First-principles data

r2SCAN gives the (110) surface of Ca2 Y1 Zn3 in P4/mmm, No. 123 (7.6 Å film) a calculated E_gap of 0.00 eV.
HSE06 predicts that InAlAs2 in P3m1 has a calculated E_gap of 1.37 eV.
HSE06 gives the (110) surface of Ir3 Ni1 in P4/mmm, No. 123 (5.7 Å film) a calculated E_gap of 0.00 eV.
HSEsol gives Cs1 H2 K1 Pd1 in I4mm, No. 107 a calculated E_gap of 1.64 eV.
HSE06 gives a (11-20) film of La1 Sc1 Se2 (about 12 Å thick (on the ordered crystal's own axes)) a calculated E_gap of 0.00 eV.
GLLB-SC predicts that B4 Ga1 P4 Sb1 in I-4, No. 82 has a calculated E_gap of 1.55 eV.
vdW-DF-cx predicts that Hf1 Se6 Ti1 Zr1 in P312, No. 149 (remark: doubtful: the gap is so narrow that the bands may be crossed or inverted) has a calculated E_gap of 0.10 eV.
HISS+SOC predicts that Cu3 Pd1 in I4/mmm, No. 139 has a calculated E_gap of 0.00 eV. In the lab, Cu3 Pd1 (Fm-3m) shows a band gap of 0 eV (a metal, no gap).
PBEsol predicts that the (110) surface of BaCaZn in I4mm (13.6 Å film) has a calculated E_gap of 0.00 eV.
HSE06 gives SrPtO3 in Cmcm a calculated E_gap of 2.78 eV.
r²SCAN+SOC gives the (100) surface of Mo2 V7 W2 in C2/m, No. 12 (16.2 Å film) a calculated E_gap of 0.00 eV.
SCAN+rVV10 predicts that the (11-20) surface of MgAs2O6 in P-31m (9.6 Å film) has a calculated E_gap of 2.72 eV.
HSE03 predicts that the (101) surface of Ba3 Mg2 in P4/mmm, No. 123 (16.8 Å film) has a calculated E_gap of 0.00 eV.
LDA predicts that TiSn4S9Se in Cm (remark: doubtful: the gap is so narrow that the bands may be crossed or inverted) has a calculated E_gap of 0.04 eV.
GW (G₀W₀@r²SCAN) predicts that a sheet of α-magnesium dichloride (2 layers) (remark: doubtful) has a calculated E_gap of 9.39 eV. Experiment gives bulk MgCl2 (R-3m) a band gap of 9.2 eV.
HISS gives the (101) surface of C3A (Ca₃Al₂O₆) in I4/mmm, No. 139 (10.8 Å film) a calculated E_gap of 4.89 eV.
HSEsol gives the (110) surface of Ag8 Ga1 Zn2 in C2/m, No. 12 (7.8 Å film) a calculated E_gap of 0.00 eV.
HSE06 predicts that Br4 Fe1 Tl1 in Pnna, No. 52 (remark: not the ground state) has a calculated E_gap of 2.94 eV.
B1WC predicts that As3 Mg2 P1 Si2 in P1, No. 1 has a calculated E_gap of 1.95 eV.
HSE06 gives a (0001) film of Sc6Sn2O (about 10 Å thick (on the ordered crystal's own axes), with Al for the outermost Sc) a calculated E_gap of 0.00 eV.
HSE06 gives a (001) film of Co1 Fe1 Ni1 (about 11 Å thick (on the ordered crystal's own axes), with Cu for the outermost Fe) a calculated E_gap of 0.00 eV.
HSE03 predicts that Ni2 P2 Tm1 in I4/mmm, No. 139 has a calculated E_gap of 0.00 eV.
LDA predicts that Hf3S5Se in Cm has a calculated E_gap of 0.77 eV. In experiments on Hf3S5Se (alloy, P-3m1), the band gap is 1.73 eV (300 K, optical absorption edge).
HSE06 predicts that the (010) surface of Ge1 Si2 Ti2 V1 in Cmmm, No. 65 (12.8 Å film) has a calculated E_gap of 0.00 eV.
r²SCAN+rVV10 gives a sheet of SnGeTe2 in Pmc21 (3 layers) a calculated E_gap of 0.36 eV.
HSE06 gives the (10-10) surface of Mo1 Pt5 in P-62m, No. 189 (4.1 Å film) a calculated E_gap of 0.00 eV.
HSE06 gives the (100) surface of SrMgPdSi2 in I-4m2 (8.5 Å film) a calculated E_gap of 0.00 eV.
AM05 gives Al2 In3 Ti3 in P-62m, No. 189 a calculated E_gap of 0.00 eV.
HSE06 predicts that the (110) surface of Nb1 Ta1 Ti3 in C2/m, No. 12 (12.8 Å film) has a calculated E_gap of 0.00 eV.
PBEsol+D3(BJ) gives the (11-20) surface of K1 P1 Zn1 in P6₃/mmc, No. 194 (4.0 Å film) a calculated E_gap of 1.59 eV.
HSE06 predicts that the (001) surface of MnAu2Sn6 in Immm (7.1 Å film) has a calculated E_gap of 0.00 eV.
GAM predicts that the (001) surface of yttrium pentaphosphide (YP₅) in P2₁/m, No. 11 (5.2 Å film) has a calculated E_gap of 0.00 eV.